Formula	Symmetry	System	Method	Remark	Result	experiment
B-V₂O₅	C2/c	Ni substituting for vanadium, 1 out of 8	B3PW91	-	calculated widest gap in the density of states around E_F 2.328 eV; calculated HOMO-LUMO gap 2.328 eV; total spin magnetic moment of the cell 1 μ_B; largest local magnetic moment (spin contribution) 0.794 μ_B	undoped V2O5 (Pmmn): optical gap = 2.31 eV (powder, diffuse reflectance)
HgZn₂SSe₂	Imm2	I substituting for Se (next to 2 Hg and 2 Zn), 1 out of 10	HSE06 hybrid DFT	-	calculated widest gap in the density of states around E_F 1.325 eV; calculated HOMO-LUMO gap 0.000 eV	-
LiH₃N₃C₃O₃Cl	R3m	Se substituting for Cl, 1 out of 4	HSE06 hybrid DFT	-	calculated widest gap in the density of states around E_F 2.694 eV; calculated HOMO-LUMO gap 1.698 eV; total spin magnetic moment of the cell 1 μ_B; largest local magnetic moment (spin contribution) 0.435 μ_B	-
BaVSnF6	P1	neutral F vacancy (site 6 of 6), 27-atom cell	HSE06 hybrid DFT	-	calculated widest gap in the density of states around E_F 1.169 eV; calculated HOMO-LUMO gap 0.380 eV; total spin magnetic moment of the cell 8 μ_B; largest local magnetic moment (spin contribution) 2.182 μ_B	-
KNbO3	Amm2	-	WC	-	calculated widest gap in the density of states around E_F 1.943 eV; calculated HOMO-LUMO gap 1.943 eV	-
wolframite-type MgMoO4	P2/c	P substituting for O (next to 1 Mg and 2 Mo), 6.25% P	HSE06 hybrid DFT	doubtful	calculated widest gap in the density of states around E_F 1.607 eV	undoped MgMoO4 (C2/m): band gap = 4.97 eV (single crystal, optical absorption edge)
ordered In₀.₂₅Al₀.₇₅As₀.₁₂₅Sb₀.₈₇₅	P3m1	P substituting for Sb (site 6 of 7), 1 out of 28	HSE06 hybrid DFT	-	calculated widest gap in the density of states around E_F 0.661 eV; calculated HOMO-LUMO gap 0.661 eV	-
Ca₄PrB₃O₁₀	Cm	-	HSE06 hybrid DFT	doubtful	calculated widest gap in the density of states around E_F 5.005 eV	-
K₂HgGeSe₄	I4̄2m	S substituting for Se, 1 out of 16	HSE06 hybrid DFT	-	calculated widest gap in the density of states around E_F 2.522 eV; calculated HOMO-LUMO gap 2.522 eV	-
ordered GaP₀.₅Sb₀.₅	I4̄2d	As substituting for P, 1 out of 10	rev-vdW-DF2	-	calculated widest gap in the density of states around E_F 0.603 eV; calculated HOMO-LUMO gap 0.603 eV	-
In₆NP₃As₂	Pm	neutral In vacancy (site 5 of 6), 24-atom supercell	HSE06 hybrid DFT	-	calculated widest gap in the density of states around E_F 0.355 eV; calculated HOMO-LUMO gap 0.000 eV	-
ordered In₀.₅Ga₀.₅Se₀.₈₇₅Te₀.₁₂₅	P1	-	r²SCAN+D3(BJ)	-	calculated widest gap in the density of states around E_F 0.851 eV; calculated HOMO-LUMO gap 0.851 eV	-
CaFeGaO₄	Cmcm	neutral Li interstitial defect, 28-atom supercell	DSH	doubtful	calculated widest gap in the density of states around E_F 2.968 eV	-
Th3P4-type Zr₃N₄	-	Cu substituting for Zr, 4.17% Cu doping	r2SCAN meta-GGA	-	calculated widest gap in the density of states around E_F 0.820 eV; calculated HOMO-LUMO gap 0.000 eV	undoped Zr3N4 (cubic Th3P4 type, I-43d): band gap = 1.6 eV (direct; spectroscopy combined with theory, soft X-ray spectroscopy)
CdPbO3	R-3	-	HSE06 hybrid DFT	-	calculated widest gap in the density of states around E_F 1.282 eV; calculated HOMO-LUMO gap 1.282 eV	-
rock-salt ScN	Fm-3m	Cd substituting for Sc, 1 in 27	HSE06 hybrid DFT	-	calculated widest gap in the density of states around E_F 1.125 eV; calculated HOMO-LUMO gap 0.000 eV	undoped ScN (Fm-3m): band gap = 0.9 eV
Ga₃Al₄P₆As	Cm	-	LC-ωPBE	-	calculated widest gap in the density of states around E_F 6.490 eV; calculated HOMO-LUMO gap 6.490 eV	-
Ca3WO6	R-3	-	DFT-LDA	-	calculated widest gap in the density of states around E_F 3.323 eV; calculated HOMO-LUMO gap 3.323 eV	Ca3WO6 (P21/c): band gap = 3.6 eV (powder, diffuse reflectance)
α-Ge₃N₄	-	vanadium substituting for Ge (site 2 of 2), 1 out of 12	HSE06 hybrid DFT	doubtful	calculated widest gap in the density of states around E_F 2.296 eV	-
In2MnTeO8	Cmmm	Pb substituting for In, 1 in 4	r2SCAN meta-GGA	doubtful	calculated widest gap in the density of states around E_F 0.792 eV	-
NaC4N3	P-1	B substituting for C (site 2 of 4), 12.5% B	DD-r²SCANH	doubtful: the run may have ended in a false, metastable or unconverged electronic or spin state	calculated widest gap in the density of states around E_F 3.279 eV; total spin magnetic moment of the cell 0.500 μ_B; largest local magnetic moment (spin contribution) 0.408 μ_B	-
Sr₃Al₂As₄	C2/c	-	HSE06 hybrid DFT	-	calculated widest gap in the density of states around E_F 1.801 eV; calculated HOMO-LUMO gap 1.801 eV	-
ilmenite NiTiO₃	R3̄	P substituting for O, 1 out of 24	DD-r²SCANH	not the ground state	calculated widest gap in the density of states around E_F 1.684 eV; calculated HOMO-LUMO gap 1.684 eV; total spin magnetic moment of the cell 15 μ_B; largest local magnetic moment (spin contribution) 1.730 μ_B	-
AgAlTe2	I-42d	As substituting for Ag, 1 in 8	GGA-PBEsol	-	calculated widest gap in the density of states around E_F 0.834 eV; calculated HOMO-LUMO gap 0.834 eV	undoped AgAlTe2 (I-42d): band gap = 2.27 eV (300 K, room-temperature measurement quoted from Tell et al.)
MgPbSnSe3	P3m1	neutral Se vacancy (next to 3 Pb and 3 Sn), 54-atom cell	HSE06 hybrid DFT	-	calculated widest gap in the density of states around E_F 0.938 eV; calculated HOMO-LUMO gap 0.938 eV	-
BaCa₂ZnSe₄	Cmcm	neutral Ca-on-Zn antisite, 32-atom supercell	HSE06 hybrid DFT	-	calculated widest gap in the density of states around E_F 2.724 eV; calculated HOMO-LUMO gap 2.724 eV	-
K₂SnSeTe	P1̄	neutral K vacancy (6-fold site), 30-atom supercell	TASK	-	calculated widest gap in the density of states around E_F 1.622 eV; calculated HOMO-LUMO gap 0.000 eV	-
Sn₃O₄	P2₁/c	Te substituting for Sn (3-fold site), 1 out of 12	GGA-PBEsol	-	calculated widest gap in the density of states around E_F 0.710 eV; calculated HOMO-LUMO gap 0.710 eV	Sn3O4 (P21/c): band gap = 2.61 eV (nanostructure, diffuse reflectance)
BaPb₂I₆	R3̄m	-	rVV10	-	calculated widest gap in the density of states around E_F 2.017 eV; calculated HOMO-LUMO gap 2.017 eV	-
Zn₂V₃O₈	C2/m	Sb substituting for vanadium (site 1 of 2), 1 out of 6	HSE06 hybrid DFT	-	calculated widest gap in the density of states around E_F 1.922 eV; calculated HOMO-LUMO gap 1.922 eV; total spin magnetic moment of the cell 2 μ_B; largest local magnetic moment (spin contribution) 1.605 μ_B	-
AgP₂BiS₆	P1̄	-	HSE06 hybrid DFT	-	calculated widest gap in the density of states around E_F 2.127 eV; calculated HOMO-LUMO gap 2.127 eV	band gap = 1.7 eV (powder, 295 K, diffuse reflectance)
NaSr₂RuO₆	P2₁/c	neutral Na-on-Sr antisite, 40-atom supercell	HISS	doubtful	calculated widest gap in the density of states around E_F 1.388 eV	-